First-principles data

Al in Fm-3m, +0.5% biaxial strain in the (110) plane
functional: PBE+D3(BJ)
remark: doubtful: the k-mesh, or the interpolation on it, may be too coarse
volume per atom: 15.9 Å^3/atom
experimental value: unstrained Al (Fm-3m): volume = 16.41 Å³/atom (diffraction)

CsO in Immm, -1.2% biaxial strain in the (001) plane
functional: DFT (PBEsol)
volume per atom: 24.9 Å^3/atom
experimental value: unstrained CsO (Immm): volume = 26.11 Å³/atom (diffraction)

tetragonal CdZnO₂ in I4₁/amd, #141
functional: DFT (r2SCAN)
calculated band gap: 0.45 eV

hexagonal TaVMoP₃ in P6̄, #174
functional: PET-OMAD-S (machine-learned potential)
ΔHf: -0.91 eV atom⁻¹

tetragonal ScInN₂ in P4̄m2, #115
functional: DFT (PBEsol)
elastic tensor component C13: 122.9 GPa
elastic tensor component C33: 166.0 GPa
elastic tensor component C44: 60.88 GPa
Poisson's ratio (Hill): 0.359
isotropic aggregate VP: 6.156 km/s
aggregate shear-wave velocity VS: 2.888 km/s

hexagonal CuRu₃ in P6̄m2, #187
functional: DFT (PBEsol)
crystallographic density Dx: 11.67 g cm⁻³
mean nearest-neighbor separation: 2.598 Å
unit-cell parameter a: 2.673 Å
c-axis lattice parameter: 8.431 Å
average distance from the Cu site to its 12 nearest neighbors: 2.657 Å

orthorhombic AlCu in Pmmn, #59
functional: DFT (PBE)
remark: doubtful: it includes the strain energy of another functional's geometry
ΔHf: -0.15 eV atom⁻¹
experimental value: AlCu (C2/m): formation enthalpy = -9.5 kcal/mol (298 K)

orthorhombic TiW₃ in Cmmm, #65
functional: DFT (PBEsol)
crystallographic density Dx: 15.88 g cm⁻³
mean nearest-neighbor separation: 2.718 Å
unit-cell parameter a: 3.152 Å
b: 4.477 Å
c-axis lattice parameter: 8.882 Å
average distance from the W site to its 8 nearest neighbors: 2.729 Å